{"compound": "diamond-cubic Ge", "space_group": "Fd-3m", "method": "GFN1-xTB (tight binding)", "G_VRH [GPa]": 33.10, "aggregate Young's modulus Y (VRH) [GPa]": 85.66, "elastic stiffness constant C11 [GPa]": 104.1, "elastic stiffness constant C12 [GPa]": 51.94, "elastic stiffness constant C44 [GPa]": 38.80, "Poisson's ratio (Hill)": 0.294, "expt.": "shear modulus 56.46 GPa, Young's modulus 131.1 GPa (298 K), C11 129.2 GPa (diamond, single crystal), C12 48 GPa (cubic, single crystal, 298 K), C44 66.66 GPa (single crystal, 298 K), Poisson's ratio 0.28"}
{"compound": "zinc-blende magnesium monosulfide", "method": "DFT (LDA)", "G_VRH [GPa]": 17.46, "aggregate Young's modulus Y (VRH) [GPa]": 47.63, "elastic stiffness constant C11 [GPa]": 70.92, "elastic stiffness constant C12 [GPa]": 52.13, "elastic stiffness constant C44 [GPa]": 26.41}
{"compound": "Sb1 Te1 Th1", "space_group": "P4/nmm, no. 129", "method": "SevenNet-0 (machine-learned potential)", "G_VRH [GPa]": 20.41, "aggregate Young's modulus Y (VRH) [GPa]": 55.35, "elastic stiffness constant C11 [GPa]": 81.48, "elastic stiffness constant C12 [GPa]": 61.43, "elastic stiffness constant C13 [GPa]": 47.79, "elastic stiffness constant C33 [GPa]": 98.42}
{"compound": "Ba1 In3 Na1 P4", "space_group": "P-43m, no. 215", "method": "DFT (PBE)", "remark": "doubtful", "G_VRH [GPa]": 6.04, "aggregate Young's modulus Y (VRH) [GPa]": 17.27, "elastic stiffness constant C11 [GPa]": 57.07, "elastic stiffness constant C12 [GPa]": 32.70, "elastic stiffness constant C44 [GPa]": 3.62, "Poisson's ratio (Hill)": 0.429}
{"compound": "Ba2SnZrO6", "space_group": "P4/mmm", "method": "PBEsol+U", "G_VRH [GPa]": 96.87, "aggregate Young's modulus Y (VRH) [GPa]": 241.3, "elastic stiffness constant C11 [GPa]": 301.6, "elastic stiffness constant C12 [GPa]": 83.08, "elastic stiffness constant C13 [GPa]": 85.75}
{"compound": "Ca3 O4 Zn1", "space_group": "Pm-3m, no. 221", "method": "MACE-MPA-0 (machine-learned potential)", "G_VRH [GPa]": 69.80, "aggregate Young's modulus Y (VRH) [GPa]": 173.1, "structural energy difference relative to the Imm2 form [meV/atom]": -28.10, "Poisson's ratio (Hill)": 0.240, "longitudinal wave speed c_L in a polycrystal [km/s]": 7.207, "aggregate shear-wave velocity V_S [km/s]": 4.214}
{"compound": "Mo5 N6 Ta1", "space_group": "C2/m, no. 12", "method": "PET-MAD-S 1.6 (machine-learned potential)", "G_VRH [GPa]": 157.8, "aggregate Young's modulus Y (VRH) [GPa]": 399.0, "Poisson's ratio (Hill)": 0.265, "longitudinal wave speed c_L in a polycrystal [km/s]": 6.962, "aggregate shear-wave velocity V_S [km/s]": 3.940, "Θ_D (elastic) [K]": 602.7}
{"compound": "C3 Nb1 Ta2", "space_group": "P-62c, no. 190", "system": "constrained to the Ta2NbN3 lattice", "method": "PET-OMat-S (machine-learned potential)", "G_VRH [GPa]": 133.4, "aggregate Young's modulus Y (VRH) [GPa]": 351.6, "elastic stiffness constant C11 [GPa]": 445.7, "elastic stiffness constant C12 [GPa]": 257.9, "elastic stiffness constant C13 [GPa]": 205.1, "elastic stiffness constant C33 [GPa]": 686.8}
{"compound": "Sn2TiSiO8", "space_group": "Cmm2", "method": "rigid-ion Morse (force field)", "G_VRH [GPa]": 129.5, "aggregate Young's modulus Y (VRH) [GPa]": 328.3}
{"compound": "Co9 Mo1 Ta1 Ti1", "space_group": "P4mm, no. 99", "method": "SevenNet-0 (machine-learned potential)", "G_VRH [GPa]": 58.77, "aggregate Young's modulus Y (VRH) [GPa]": 161.1, "elastic stiffness constant C11 [GPa]": 260.6, "elastic stiffness constant C12 [GPa]": 192.7, "elastic stiffness constant C13 [GPa]": 181.0, "elastic stiffness constant C33 [GPa]": 237.3}
{"compound": "PtFeCo3Ni3", "space_group": "P4mm", "method": "PET-OMat-S (machine-learned potential)", "G_VRH [GPa]": 84.55, "aggregate Young's modulus Y (VRH) [GPa]": 220.3, "elastic stiffness constant C11 [GPa]": 251.7, "elastic stiffness constant C12 [GPa]": 164.6, "elastic stiffness constant C13 [GPa]": 147.6, "elastic stiffness constant C33 [GPa]": 256.4}
{"compound": "Cs2 Nb1 S6 Ta1", "space_group": "Fm-3m, no. 225", "method": "PET-MAD-S 1.6+D3(BJ) (machine-learned potential)", "G_VRH [GPa]": 52.80, "aggregate Young's modulus Y (VRH) [GPa]": 130.8, "elastic stiffness constant C11 [GPa]": 170.5, "elastic stiffness constant C12 [GPa]": 39.83, "elastic stiffness constant C44 [GPa]": 45.77}
{"compound": "SO2 (sulfurous anhydride)", "space_group": "P43212, no. 96", "method": "PET-OMAD-S (machine-learned potential)", "G_VRH [GPa]": 3.17, "aggregate Young's modulus Y (VRH) [GPa]": 7.53, "elastic stiffness constant C11 [GPa]": 6.65, "elastic stiffness constant C12 [GPa]": 3.27, "elastic stiffness constant C13 [GPa]": 2.19, "elastic stiffness constant C33 [GPa]": 7.61}
{"compound": "Ga3PSb2", "space_group": "Imm2", "system": "on the lattice of Ga3PAs2", "method": "DFT (PBEsol)", "G_VRH [GPa]": 38.23, "aggregate Young's modulus Y (VRH) [GPa]": 103.4}
{"compound": "Ti2PdCoSi4", "space_group": "Pm", "method": "MACE-MPA-0 (machine-learned potential)", "G_VRH [GPa]": 47.35, "aggregate Young's modulus Y (VRH) [GPa]": 126.6, "Poisson's ratio (Hill)": 0.337, "longitudinal wave speed c_L in a polycrystal [km/s]": 6.019, "aggregate shear-wave velocity V_S [km/s]": 2.985, "Θ_D (elastic) [K]": 408.2}
{"compound": "Ge1 O8 Zr3", "space_group": "Cmmm, no. 65", "method": "MACE-MPA-0+D3(BJ) (machine-learned potential)", "G_VRH [GPa]": 84.92, "aggregate Young's modulus Y (VRH) [GPa]": 221.7, "Poisson's ratio (Hill)": 0.305, "longitudinal wave speed c_L in a polycrystal [km/s]": 7.505, "aggregate shear-wave velocity V_S [km/s]": 3.974, "Θ_D (elastic) [K]": 574.4}
{"compound": "B1-molybdenum mononitride", "method": "PET-OMat-S (machine-learned potential)", "remark": "doubtful: the cell is unstable against strain in DFT", "G_VRH [GPa]": 63.07, "aggregate Young's modulus Y (VRH) [GPa]": 176.8, "Poisson's ratio (Hill)": 0.402, "longitudinal wave speed c_L in a polycrystal [km/s]": 6.561, "aggregate shear-wave velocity V_S [km/s]": 2.657, "Θ_D (elastic) [K]": 412.8, "expt.": "MoN (P63mc): shear modulus 190 GPa (ultrasonic sound velocities)"}
{"compound": "SnGe", "space_group": "F-43m", "method": "PET-OMAD-S (machine-learned potential)", "G_VRH [GPa]": 25.37, "aggregate Young's modulus Y (VRH) [GPa]": 64.95, "elastic stiffness constant C11 [GPa]": 72.27, "elastic stiffness constant C12 [GPa]": 37.59, "elastic stiffness constant C44 [GPa]": 32.75}
{"compound": "Ni3 Pd2 Ru1 Si3", "space_group": "Amm2, no. 38", "method": "PET-OMat-S (machine-learned potential)", "G_VRH [GPa]": 71.07, "aggregate Young's modulus Y (VRH) [GPa]": 190.3, "Poisson's ratio (Hill)": 0.339, "longitudinal wave speed c_L in a polycrystal [km/s]": 5.883, "aggregate shear-wave velocity V_S [km/s]": 2.903, "Θ_D (elastic) [K]": 417.4}
{"compound": "2H-carborundum", "system": "wurtzite-type initial configuration", "method": "PET-OMat-S (machine-learned potential)", "G_VRH [GPa]": 186.4, "aggregate Young's modulus Y (VRH) [GPa]": 431.0, "elastic stiffness constant C11 [GPa]": 490.0, "elastic stiffness constant C12 [GPa]": 99.67, "elastic stiffness constant C13 [GPa]": 39.48, "elastic stiffness constant C33 [GPa]": 542.1, "expt.": "SiC (hexagonal (α)): shear modulus 192 GPa (ceramic, 293 K, high purity, hot-pressed powder); SiC (α, P63mc): Young's modulus 410 GPa (ceramic of density 3.10 g/cm3)"}
{"compound": "Heusler Ni2MgIn", "method": "MACE-MPA-0 (machine-learned potential)", "G_VRH [GPa]": 42.64, "aggregate Young's modulus Y (VRH) [GPa]": 112.8, "elastic stiffness constant C11 [GPa]": 130.1, "elastic stiffness constant C12 [GPa]": 94.47, "elastic stiffness constant C44 [GPa]": 75.51, "Poisson's ratio (Hill)": 0.323}
{"compound": "Al1 As1 Bi1 In1", "space_group": "R3m, no. 160", "method": "DFT (PBE)", "remark": "doubtful", "G_VRH [GPa]": 22.21, "aggregate Young's modulus Y (VRH) [GPa]": 56.82, "elastic stiffness constant C11 [GPa]": 76.39, "elastic stiffness constant C12 [GPa]": 29.59, "elastic stiffness constant C13 [GPa]": 22.22, "elastic stiffness constant C33 [GPa]": 84.87}
{"compound": "Cd2 Mg3 Te8 Zn3", "space_group": "Cmm2, no. 35", "method": "PET-OMat-S (machine-learned potential)", "G_VRH [GPa]": 15.32, "aggregate Young's modulus Y (VRH) [GPa]": 40.37, "Poisson's ratio (Hill)": 0.317, "longitudinal wave speed c_L in a polycrystal [km/s]": 3.467, "aggregate shear-wave velocity V_S [km/s]": 1.794, "Θ_D (elastic) [K]": 186.4}
{"compound": "I1 N1 Ti2", "space_group": "P-6m2, no. 187", "method": "PET-OMAD-S (machine-learned potential)", "G_VRH [GPa]": 82.87, "aggregate Young's modulus Y (VRH) [GPa]": 204.6, "elastic stiffness constant C11 [GPa]": 275.4, "elastic stiffness constant C12 [GPa]": 66.37, "elastic stiffness constant C13 [GPa]": 50.65, "elastic stiffness constant C33 [GPa]": 269.1}
{"compound": "CdTe (cadmium(II) telluride)", "space_group": "I-4m2, no. 119", "system": "constrained to the MnTe lattice", "method": "DFT (PBEsol)", "G_VRH [GPa]": 6.87, "aggregate Young's modulus Y (VRH) [GPa]": 20.07, "elastic stiffness constant C11 [GPa]": 100.2, "elastic stiffness constant C12 [GPa]": 79.18, "elastic stiffness constant C13 [GPa]": 84.39, "elastic stiffness constant C33 [GPa]": 85.19, "expt.": "unstrained CdTe (F-43m): shear modulus 14.2 GPa; unstrained CdTe (cubic, F-43m): Young's modulus 36.52 GPa"}
{"compound": "As2 In7 P5", "space_group": "Imm2, no. 44", "system": "Imm2 atomic arrangement with 29% mixed pairs", "method": "PET-OMat-S (machine-learned potential)", "G_VRH [GPa]": 29.34, "aggregate Young's modulus Y (VRH) [GPa]": 74.69}
{"compound": "Zr2TiN3", "space_group": "Immm", "method": "PET-OMat-S (machine-learned potential)", "G_VRH [GPa]": 128.7, "aggregate Young's modulus Y (VRH) [GPa]": 327.5, "Poisson's ratio (Hill)": 0.273, "longitudinal wave speed c_L in a polycrystal [km/s]": 7.882, "aggregate shear-wave velocity V_S [km/s]": 4.406, "Θ_D (elastic) [K]": 649.4}
{"compound": "B1 lanthanum mononitride", "method": "DFT (LDA)", "G_VRH [GPa]": 75.90, "aggregate Young's modulus Y (VRH) [GPa]": 192.2, "elastic stiffness constant C11 [GPa]": 241.1, "elastic stiffness constant C12 [GPa]": 84.73, "elastic stiffness constant C44 [GPa]": 74.41, "Poisson's ratio (Hill)": 0.266}
{"compound": "Hf1 Mn2 O6 Sn1", "space_group": "R3, no. 146", "method": "MACE-MPA-0 (machine-learned potential)", "G_VRH [GPa]": 67.59, "aggregate Young's modulus Y (VRH) [GPa]": 179.3, "elastic stiffness constant C11 [GPa]": 287.6, "elastic stiffness constant C12 [GPa]": 145.5, "elastic stiffness constant C13 [GPa]": 123.5, "elastic stiffness constant C33 [GPa]": 215.2}
{"compound": "rock-salt GeSe", "space_group": "Fm-3m", "method": "DFT (PBEsol)", "G_VRH [GPa]": 49.66, "aggregate Young's modulus Y (VRH) [GPa]": 119.3, "elastic stiffness constant C11 [GPa]": 188.0, "elastic stiffness constant C12 [GPa]": 5.77, "elastic stiffness constant C44 [GPa]": 32.28, "Poisson's ratio (Hill)": 0.201}
{"compound": "Ge2 Ir1 Ni1", "space_group": "Pmc21, no. 26", "method": "PET-OMat-S (machine-learned potential)", "G_VRH [GPa]": 61.57, "aggregate Young's modulus Y (VRH) [GPa]": 162.4, "Poisson's ratio (Hill)": 0.319, "longitudinal wave speed c_L in a polycrystal [km/s]": 4.573, "aggregate shear-wave velocity V_S [km/s]": 2.357, "Θ_D (elastic) [K]": 319.7}
{"compound": "Ni2 Pd1 Pt1", "space_group": "R3m, no. 160", "method": "PET-OMat-S (machine-learned potential)", "G_VRH [GPa]": 78.93, "aggregate Young's modulus Y (VRH) [GPa]": 209.1, "elastic stiffness constant C11 [GPa]": 328.4, "elastic stiffness constant C12 [GPa]": 154.5, "elastic stiffness constant C13 [GPa]": 125.2, "elastic stiffness constant C33 [GPa]": 320.8}